First-principles data

ferroelectric lithium niobate (R3c) by DFT (LDA) => theoretical smallest valence-to-conduction band gap at the same k-point 3.511 eV [measured: smallest direct gap 4.3 eV (single crystal, 298 K, direct transition)]
rhombohedral ZnCdSn₂O₆ (R3) by GW (G0W0 from PBE) => theoretical smallest valence-to-conduction band gap at the same k-point 2.667 eV
trigonal GaAlSb₂ (P3m1), under biaxial strain of -4.5% in the (11-20) plane, other dimensions fixed by PBE0 => theoretical smallest valence-to-conduction band gap at the same k-point 1.314 eV
monoclinic LuAlTa₂O₈ (P2), in the LuScTa₂O₈ lattice by mBJ => theoretical smallest valence-to-conduction band gap at the same k-point 4.835 eV
wurtzite gallium phosphide (P6₃mc), under biaxial strain of +1.5% in the (0001) plane, other dimensions fixed by GW (G0W0 from PBE) => theoretical smallest valence-to-conduction band gap at the same k-point 1.883 eV [measured: GaP (P63mc): band gap 2.19 eV (nanostructure, film, 10 K, photoluminescence excitation)]
wurtzite aluminum nitride (P6₃mc) by GW (G0W0 from PBE) => theoretical smallest valence-to-conduction band gap at the same k-point 5.992 eV [measured: band gap 6.2 eV (wurtzite, 300 K, direct)]
trigonal Mo₂SSe₂Te (P3m1), +1.6% biaxial strain parallel to (0001) by PBE0@PBE => theoretical smallest valence-to-conduction band gap at the same k-point 1.881 eV
GeBiSbS₄, nanosheet by DFT-HSE06 => theoretical smallest valence-to-conduction band gap at the same k-point 1.714 eV
monoclinic yttrium niobate (YNbO₄) (P2₁) by GW (G0W0 from PBE) => theoretical smallest valence-to-conduction band gap at the same k-point 4.229 eV [measured: YNbO4 (C2/c): band gap 4.4 eV (transmittance)]
orthorhombic GeSiO₄ (Cmmm), +1% biaxial strain parallel to (001) by WC => theoretical smallest valence-to-conduction band gap at the same k-point 2.876 eV
cubic cadmium fluoride, uniaxial strain ∥ [110]: -4.5%, transverse dimensions constant by GW (G0W0 from PBE) => theoretical smallest valence-to-conduction band gap at the same k-point 6.293 eV [measured: unstrained CdF2 (Fm-3m): smallest direct gap 8.4 eV]
monoclinic SrPSe₃ (P2₁/c), -0.75% biaxial strain parallel to (001) by HSE06@PBE => theoretical smallest valence-to-conduction band gap at the same k-point 3.076 eV
tetragonal CaPbTi₂O₆ (P4/mmm) by AM05 => theoretical smallest valence-to-conduction band gap at the same k-point 2.038 eV
tetragonal CSi₅N₈ (I-4), -1.5% uniaxial strain parallel to [001] by GFN1-xTB (tight binding) => theoretical smallest valence-to-conduction band gap at the same k-point 3.215 eV
monoclinic ZrTi₃O₈ (P2/m), -2% biaxial strain parallel to (010) by DFT (LDA) => theoretical smallest valence-to-conduction band gap at the same k-point 1.918 eV
trigonal ScIn₂BN₄ (P3m1) by DFT-PBE => theoretical smallest valence-to-conduction band gap at the same k-point 0.778 eV